We ran r²SCAN on Ag8F28Ga4Mg3Rh (space group P1) and found that its volume per atom is 13.1 Å3/atom.
We ran r2SCAN+rVV10 on AgIrMg2 (space group P4/mmm) and found that its volume per atom is 16.1 Å3/atom.
When GeNa2S3 (space group P2_1/c) is calculated with r²SCAN, the volume per atom is 23.3 Å3/atom.
We ran r2SCAN+rVV10 on Rb4CaCl6 (space group R-3c) and found that its volume per atom is 31.8 Å3/atom.
We ran PBEsol on Bi15InO64V16 (space group I-4m2) and found that its volume per atom is 14.1 Å3/atom.
Experiment gives BrCu (F-43m) a volume of 23.03 Å³/atom (diffraction). When gamma-BrCu is calculated with HSE06, the volume per atom is 23.6 Å3/atom.
We ran r2SCAN+rVV10 on Cu16Cd8TiSn7Te32 (space group I-42m) and found that its volume per atom is 29.6 Å3/atom.
When MoNb5 (space group C2/m) is calculated with r²SCAN, the volume per atom is 17.5 Å3/atom.
We ran PBEsol on Pt8RbY3 (space group R3m) and found that its volume per atom is 18.6 Å3/atom.
When Se4Sn3Sr (space group R-3m) is calculated with r²SCAN, the volume per atom is 28.5 Å3/atom.
We ran r²SCAN on N8Sc3Zr5 (space group R-3m) and found that its volume per atom is 11.8 Å3/atom.
We ran r²SCAN on C8Hf15HgN8 (space group P1) and found that its volume per atom is 12.2 Å3/atom.
We ran r²SCAN on AgInS4Si (space group I-4) and found that its volume per atom is 24.2 Å3/atom.
We ran r²SCAN on BMn2Pd6 (space group P4/mmm) and found that its volume per atom is 14.5 Å3/atom.
When Au7O32Sr20Tl (space group I-42m) is calculated with r2SCANh, the volume per atom is 15.1 Å3/atom.
We ran r²SCAN on Fe31Ga (space group Fm-3m) and found that its volume per atom is 11.8 Å3/atom.